DFT results

Formula  Symmetry  Case  Functional  Remark  Result  measured
galena (PbS)  Fm-3m  (110) surface, 4.3 Å film  PW91  -  theoretical E$_g$ 1.7 eV  bulk PbS (NaCl type, Fm-3m): band gap 0.42 eV
layered LiTiO2  R-3m  -  r²SCAN+rVV10  -  electronic density of states near the Fermi level (within about 0.4 eV) 0.397 states/eV per atom  -
spinel In$_2$MgO$_4$  -  -  DFT (PBEsol)  -  hole effective mass (harmonic mean over directions) 1.367 m0; VRH shear modulus G 59.35 GPa; VRH Young's modulus 156.2 GPa; C$_{11}$ 201.2 GPa; C$_{12}$ 112.2 GPa; C$_{44}$ 71.94 GPa  -
ordered Sn$_{0.25}$Ge$_{0.375}$Si$_{0.375}$  P1  -  DFT (r2SCAN)  -  theoretical energy separation between the highest filled and lowest empty states 0.080 eV  -
AgCuIn$_4$  Cmme  -  PET-OMat-S (machine-learned potential)  doubtful: it relaxed to a cell whose proportions differ from the given one's by over 8%  E$_f$ 0.0 eV/atom  -
perovskite-type NbO$_3$Rb  Amm2  neutral rubidium vacancy ($\mathrm{V_{Rb}}$), 30-atom cell  DFT (PBEsol)  doubtful  net spin magnetic moment per cell 0.251 μB; maximum local spin moment 0.023 μB  -
Ca$_4$Sb$_2$Se  P$\bar{6}$m2  -  DFT (PBE)  -  theoretical E$_g$ 1.1 eV  -
TaW  Cmmm  iron-on-tungsten substitution ($\mathrm{Fe_{W}}$), 12.5% Fe  DFT (PBEsol)  -  electronic density of states near the Fermi level (within about 0.4 eV) 0.655 states/eV per atom  -
CdMg$_3$S$_2$Se$_2$  Cmm2  -  DFT (PBEsol)  -  Debye temperature (elastic) 251.9 K  -
GaO$_4$P  C222$_1$  (110) slab, 9.9 Å film  DFT (PBEsol)  -  surface energy γ 0.8 J m-2  -
WMoGe2Si2  C2/m  (110) surface, 9.0 Å film  DFT (PBEsol)  -  theoretical E$_g$ 0.0 eV  -
ZrO2  Pca21  (100) surface, 10.6 Å film  PBE0@PBE  -  theoretical E$_g$ (direct) 6.383 eV  bulk ZrO2 (monoclinic, P21/c): smallest direct gap 5.3 eV (electron energy loss spectroscopy)
HgMg$_3$S$_3$Se  P3m1  (11$\bar{2}$0) slab, 10.3 Å film  DFT (PBE)  -  mean NN distance 2.453 angstrom; geometric slab thickness excluding atomic radii 8.740 angstrom; minimum nearest-neighbour distance 2.365 angstrom  -
w-BN  P63mc  (11-20) surface, 12.7 Å film  DFT (PBEsol)  -  E$_{vac}$ − E$_{CBM}$ 2.8 eV  BN (cubic, F-43m): electron affinity -0.3 eV
SnCSi  P3m1  neutral Sn-on-Si antisite (3-fold site), 24-atom cell, from the pure elements  MACE-MPA-0 (machine-learned potential)  -  defect formation energy 0.7 eV  -
ordered Sn$_{0.5}$Ge$_{0.5}$  F$\bar{4}$3m  (110) slab, 10.8 Å film, hydrogen-capped  DFT (r2SCAN)  -  E$_{vac}$ − E$_{VBM}$ 4.6 eV  -
CdInSc$_6$  P$\bar{6}$m2  -  DFT (PBEsol)  doubtful  electronic density of states near the Fermi level (within about 0.4 eV) 1.348 states/eV per atom  -
graphite (C)  P63/mmc  neutral C vacancy (site 1 of 2), under +3% of biaxial strain in the (0001) plane, 48-atom cell  DFT (PBEsol)  doubtful: the moment doesn't fit the electron count, so bands are partly filled on this k-mesh  net spin magnetic moment per cell 2.362 μB; maximum local spin moment 0.212 μB  -
ordered W$_{0.5}$Mo$_{0.5}$Te$_2$  P$\bar{6}$m2  -  vdW-DF-cx  -  theoretical widest band gap in the vicinity of the Fermi level 0.773 eV; theoretical energy separation between the highest filled and lowest empty states 0.773 eV  -
AlGaLu$_2$O$_6$  C2/m  -  DFT (r2SCAN)  -  hole effective mass (harmonic mean over directions) 2.586 m0  -
AlCu  R$\bar{3}$m  (10$\bar{1}$0) slab, 6.4 Å film  PET-OMat-S (machine-learned potential)  -  surface energy γ 1.1 J m-2  -
L12 FePd$_3$  Pm$\bar{3}$m  -  DFT (r2SCAN)  -  net magnetization 1.1 Bohr magnetons per atom  saturation moment per atom 1.09 μB (Cu3Au type, 0 K, ordered state)
CHf$_3$N$_3$Zr  Pmm2  -  DFT (PBEsol)  -  lattice constant a 3.210 angstrom; cell parameter along the b axis 4.526 angstrom; cell parameter along the c axis 6.429 angstrom  -
Ge$_2$O$_6$Sn  C2  neutral native germanium interstitial ($\mathrm{Ge_{i}}$), 36-atom cell, from the pure elements  DFT (r2SCAN)  -  defect formation energy 1.8 eV  -
BePdF6  R-3  Cu substituting for Pd, 1 in 4  LAK  -  theoretical widest band gap in the vicinity of the Fermi level 1.295 eV; theoretical energy separation between the highest filled and lowest empty states 0.000 eV  -
Pt  -  neutral hydrogen in an interstitial position ($\mathrm{H_{i}}$), 27-atom cell  optB86b-vdW  -  electronic density of states near the Fermi level (within about 0.4 eV) 1.393 states/eV per atom  -
Si$_5$Sn  P3m1  -  DFT (PBE)  -  volume 23 Å^3/atom  -
Mg3ZnS4  Cmmm  -  PBEsol+D3  doubtful  hole effective mass (harmonic mean over directions) 0.721 m0  -
Mg$_5$O$_6$Zn  C2/m  (100) slab, 6.3 Å film  DFT (PBE)  -  E$_{vac}$ − E$_{VBM}$ 5.2 eV  -
orthorhombic CuLa$_2$O$_4$  -  neutral oxygen vacancy ($\mathrm{V_{O}}$) (5-fold site), 28-atom cell  DFT (r2SCAN)  -  electronic density of states near the Fermi level (within about 0.4 eV) 0.103 states/eV per atom  -
GeSiN2O  Cm  -  DFT (PBE)  -  lattice constant a 5.688 angstrom; cell parameter along the b axis 9.200 angstrom; cell parameter along the c axis 5.048 angstrom  -
Bi$_2$EuIn$_2$  P$\bar{3}$m1  (10$\bar{1}$0) slab, 4.6 Å film  PET-OMat-S (machine-learned potential)  -  surface energy γ 0.5 J m-2  -